Calculated properties

monoclinic TiZnMgO4 in Cm, No. 8 was studied in AM05, where its computed bandgap energy equals 2.33 eV.
Within WC, rhombohedral Cr2Ta5 in R-3m, No. 166 ((0001) plane strained biaxially by +0.75%) is found to have a computed bandgap energy of 0.00 eV.
Pb4Cd2TeSSe4 in C2 (+0.8% biaxial strain in the (100) plane) was studied in M06-SX, where its computed bandgap energy equals 0.99 eV.
orthorhombic uranium trioxide (UO3) in P2_12_12_1, No. 19 (+1.8% shear, axes [100] and [010]) was studied in SOGGA11-X, where its computed bandgap energy equals 6.17 eV. Experimentally, unstrained UO3 (phase not stated) has a band gap of 2.3 eV.
tetragonal Pt3OsY2Si4 in P-4m2, No. 115 (+2.4% biaxial strain in (001), no Poisson relaxation) was studied in HISS+SOC, where its computed bandgap energy equals 0.00 eV.
rhombohedral AlSCl in R3m, No. 160 (ε_[11-20] = -0.8%, uniaxial) was studied in HSE06+D3, where its computed bandgap energy equals 4.84 eV.
β-tellurium dioxide ((001) plane strained biaxially by -3%) was studied in HSE06+D3, where its computed bandgap energy equals 3.34 eV. In experiments on unstrained TeO2 (Pbca), the optical gap is 3.7 eV (optical absorption).
G-phase Al12Mn ((001) plane strained biaxially by +1.5%) was studied in r2SCAN, where its computed bandgap energy equals 0.00 eV.
monoclinic SnLa4SbTe2 in P2/m, No. 10 (using the La4SnAsTe2 cell parameters) was studied in BEEF-vdW, where its computed bandgap energy equals 0.00 eV.
triclinic C12H10Cl2ZnN2O4 in P-1, No. 2 (using the C12H10Cl2HgN2O4 cell parameters) was studied in HSE06+D3(BJ), where its computed bandgap energy equals 3.90 eV.
Ge9Si in I-4 was studied in HSE06, where its computed bandgap energy equals 0.91 eV.
LaCl3 in P63/mmc was studied in revM06, where its computed bandgap energy equals 6.65 eV. As measured, LaCl3 (P63/m) has a band gap of 7.0 eV.